Calculated properties

When HfWCN (space group No. 156) is calculated with DFT (PBE), the V/N is 11.3 Å³ per atom.

We ran Tersoff (force field) on B3 zinc oxide (uniaxial [001] strain of +2%, laterally clamped) and found that its energy relative to the unstrained structure is 2.940 meV atom⁻¹ and its uniaxial stress (tension positive) is 4.026 GPa.

We ran DFT (r2SCAN) on CuZnO2 (space group I-42d) and found that its mass per unit volume is 5.745 g/cm^3, its average nearest-neighbor distance is 1.961 angstrom, its cell length a is 4.566 angstrom, its length of lattice vector c is 8.923 angstrom and its mean Cu-site bond distance (CN = 4) is 1.961 angstrom.

We ran DFT (PBE) on intermetallic Ti2AgAl (space group No. 139) and found that its magnetization M is 0.29 μ_B/atom.

We ran DFT (PBEsol) on ordered AlP0.5Sb0.5 (space group No. 115) (ε_[110] = +2.4%, uniaxial) and found that its lowest zone-centre optic mode frequency (negative when imaginary) is 90.35 1/cm, its average lattice thermal conductivity at room temperature is 32.64 W m-1 K-1, its in-plane (⊥ c) lattice thermal conductivity at room temperature is 36.66 W m-1 K-1, its c-axis phonon thermal conductivity κph at room temperature is 24.60 W m-1 K-1 and its isotropic average of the lattice thermal conductivity tensor at room temperature in the absence of isotopic disorder is 33.47 W m-1 K-1.

When wurtzite aluminum nitride (+3% equibiaxial strain in (0001)) is calculated with DFT (PBEsol), the V/N is 10.9 Å³ per atom. When unstrained AlN (P63mc) is measured, the volume is 10.43 Å³/atom (diffraction).

When NaAs3 (sodium arsenide) (space group No. 166) is calculated with DFT-LDA, the formation energy is 0.42 eV/atom.

When TaWMoP3 (tantalum tungsten molybdenum phosphide) (space group No. 174) is calculated with PET-OMAD-S (machine-learned potential), the formation energy is -0.77 eV/atom.